First-principles data

Task: estimate the TASK result for RbKPdP2 in Cmc2_1.
Answer: calculated Eg^dir − Eg (TASK) 0.20 eV

Task: estimate the Boltzmann equation in PET-OMat, on a structure that the potential relaxed and DFT didn't result for CsCoMn2O6 in P-31m (temperature: 300) (remark: without scattering by spins).
Answer: MLIP-BTE ⟨κ_lat⟩ at 300 K 27.40 W/m·K, maximum directional lattice thermal conductivity κ_lat at T = 300 K (BTE with MLIP force constants) 40.66 W/m·K, Boltzmann-transport lattice thermal conductivity κl along the poorest-conducting direction at 300 K from a machine-learned force field 0.88 W/m·K, κph anisotropy ratio (max/min, 300 K, MLFF + BTE) 46.04, κL,avg (300 K, isotopically pure, BTE, MLIP) 27.44 W/m·K and a-axis lattice thermal conductivity at 300 K (BTE, machine-learned potential) 40.66 W/m·K

Measurements on GeSe (Pnma) find a volume of 22.57 Å³/atom (diffraction).
Task: estimate the r2SCAN+rVV10 result for rhombohedral GeSe in R3m.
Answer: V/N 22.9 Å³ per atom

Q: What does HSE06 hybrid DFT give for magnesium ditelluride (MgTe2) in Pnnm?
A: The calculated direct band gap is 1.46 eV.

Task: estimate the r2SCAN meta-GGA result for HfZr2N3 in P-3m1.
Answer: ΔHf -1.94 eV per atom

Task: estimate the the Bethe-Salpeter equation for an X-ray absorption spectrum (on r2SCAN's bands) result for (SOF3)(BF4) in R3m.
Answer: σ_abs at the first S K-edge XAS peak (BSE) 1.29 Mb

Task: estimate the r2SCAN meta-GGA result for CaLa4N4 in I4/m.
Answer: V/N 20.3 Å³ per atom

Task: estimate the r2SCAN meta-GGA result for the (11-4) surface of Ta8MoGa2Sn in C2/c.
Answer: workfunction 4.05 eV